DFT results

| formula | symmetry | case | method | remark | result | observed |
|---|---|---|---|---|---|---|
| K3ZrNb2O9 | P-3m1 | - | GGA-PBEsol | - | density of states within about 0.4 eV of the Fermi level 0.392 states/eV per atom | - |
| La6Ru2Zn | C2/m | - | MACE-MPA-0 (machine-learned potential) | - | shear modulus (Hill average) 15.21 GPa; Young's modulus (Hill average) 39.64 GPa; Poisson's ratio (Hill average) 0.303; longitudinal speed of sound in a polycrystal 2.756 km/s; transverse speed of sound in a polycrystal 1.464 km/s; elastic Debye temperature 159.2 K | - |
| HfZrAg | P4/mmm | (110) surface, 6.8 Å film | GGA-PBEsol | - | work function 3.8 eV | - |
| orthorhombic TiCoAl(010) slab | Cmcm | 10.4-Å-thick slab | r2SCAN meta-GGA | - | work function 4.3 eV | - |
| FrAgSnCl2F4 | C2 | - | r2SCAN+SOC | - | volume 26 Å³ per atom | - |
| monoclinic LaCr₄Al₈ | C2/m | Pb on the Al site (14-fold site), 1 in every 16 substituted | mBEEF | doubtful: it includes the strain energy of another functional's geometry | substitution energy -1.0 eV | - |
| cubic NiAl₁₂(001) slab | Im3̄ | 3.7-Å-thick slab | r2SCAN+rVV10 | - | work function 4.1 eV | - |
| orthorhombic Hf₃NbCN₂(010) slab | Imm2 | 11.3-Å-thick slab | GGA-PBEsol | - | work function 3.2 eV | - |
| LiSrP | P63/mmc | (11-20) surface, 10.9 Å film | rVV10 | - | calculated band gap 0.9 eV | - |
| monoclinic V₁₀Co(001) slab | C2/m | 11.1-Å-thick slab | r2SCAN meta-GGA | - | density of states within about 0.2 eV of the Fermi level 1.142 states/eV per atom | - |
| Nb3W5 | Im-3m | neutral W vacancy (next to 6 Nb and 2 W), 32-atom cell, Nb-rich | HSE06 hybrid DFT | doubtful: it includes the strain energy of another functional's geometry | formation energy 3.8 eV | - |
| tetragonal Rb₃O₄F(100) slab | I4/mmm | 8.1-Å-thick slab | GGA-PBEsol | - | surface energy 0.3 J/m² | - |
| orthorhombic YScN₂ | Pmmm | neutral N vacancy defect (next to 2 Sc and 4 Y), 24 atoms per supercell | r2SCAN meta-GGA | - | calculated widest gap near the Fermi level 0.580 eV; calculated gap between filled and empty levels 0.000 eV | - |
| rhombohedral CdS(112̄0) slab | R3m | 6.2-Å-thick slab | r2SCAN meta-GGA | - | ionization potential 6.2 eV | CdS (P63mc): ionisation energy = 7.26 eV (photoemission) |
| orthorhombic LaNi₂In | Pmma | Hg on the In site, 1 in every 8 substituted | AM05 | - | density of states within about 0.4 eV of the Fermi level 0.695 states/eV per atom | - |
| trigonal In₂AlPSb₂ | P3m1 | neutral P vacancy defect (next to 4 In), 48 atoms per supercell | r2SCAN meta-GGA | - | mean outward shift of the defect site's first shell of neighbours -0.322 Å; largest shift of a host atom 1.043 Å | - |
| orthorhombic Sr₂PtH₆(110) slab | Cmce | 5.1-Å-thick slab | TASK | - | electron affinity 0.8 eV | - |
| rhombohedral SrMgNiGa | R3m | neutral Ni-on-Mg antisite, vs. pure elements, 32 atoms/cell | HSE06 hybrid DFT | doubtful: it includes the strain energy of another functional's geometry | formation energy 0.2 eV | - |
| rhombohedral Pt₃Ag₃Te₈ | R3̄m | neutral Ag-on-Te antisite (next to 1 Ag and 3 Pt), vs. pure elements, 28 atoms/cell | r2SCAN+D3(BJ)-ATM | - | formation energy 1.6 eV | - |
| rhombohedral Ba₂CaPt₇Al₂ | R3̄m | neutral Al vacancy defect, 48 atoms per supercell | r2SCAN meta-GGA | - | mean outward shift of the defect site's first shell of neighbours -0.066 Å; largest shift of a host atom 0.240 Å | - |
| ZnAl2Se4 | Fd-3m | - | GAM | - | shear modulus (Hill average) 31.12 GPa; Young's modulus (Hill average) 79.00 GPa; elastic constant C11 80.02 GPa; elastic constant C12 45.59 GPa; elastic constant C44 46.23 GPa; Poisson's ratio (Hill average) 0.269 | - |
| tetragonal V₄CrIr₅ | P4/mmm | - | PET-OMat-S (machine-learned potential) | - | formation energy -0.4 eV per atom | - |
| Pd₂Zn₅ | - | (100) slab, approx. thickness 13 Å, Mg instead of the outermost Zn | GGA-PBEsol | - | mean distance to the nearest neighbour 2.586 Å; height between the outermost atoms 12.84 Å; distance from a replaced site to the nearest atom of the rest of the film 2.628 Å | - |
| monoclinic La₂TaNbO₈ | P2 | Zr on the La site (site 1 of 2), 1 in every 4 substituted | MACE-MPA-0 (machine-learned potential) | - | substitution energy 1.7 eV | - |
| tetragonal Mg₂AgGaTe₄ | I4̄2m | Sn on the Ga site, 1 in every 4 substituted | SG4 | - | calculated widest gap near the Fermi level 0.592 eV; calculated gap between filled and empty levels 0.000 eV | - |
| monoclinic Ti₂V₂C₃ | C2/m | - | GGA-PBEsol | - | volume 11 Å³ per atom | - |
| zinc-blende GeC | F4̄3m | - | r2SCAN meta-GGA | - | density 5.888 g/cm³; mean distance to the nearest neighbour 1.979 Å; mean distance from C to its 4 nearest neighbours 1.979 Å; mean distance from Ge to its 4 nearest neighbours 1.979 Å | - |
| cubic Sc₂PdAg(110) slab | Fm3̄m | 7.0-Å-thick slab | rev-vdW-DF2 | - | calculated band gap 0.0 eV | - |
| Hf₃Zn₂In | - | (101) slab, approximately 12 Å in thickness, {301}-oriented with respect to the parent tetragonal axes | r2SCAN meta-GGA | - | density of states within about 0.2 eV of the Fermi level 0.982 states/eV per atom | - |
| CaY3 | P-6m2 | (11-20) surface, 3.6 Å film | HSE06 hybrid DFT | doubtful: the cells may differ in a second way, such as a distortion that only some of them made, so their differences needn't come from the stated change | work function 2.7 eV | - |
| HfZr3N2 | Cmmm | - | GAM | - | density of states within about 0.4 eV of the Fermi level 0.458 states/eV per atom | - |
| rhombohedral Ba₂CaBiO₆(112̄0) slab | R3̄ | 9.2-Å-thick slab | r2SCAN+D3(BJ) | - | work function 6.2 eV | - |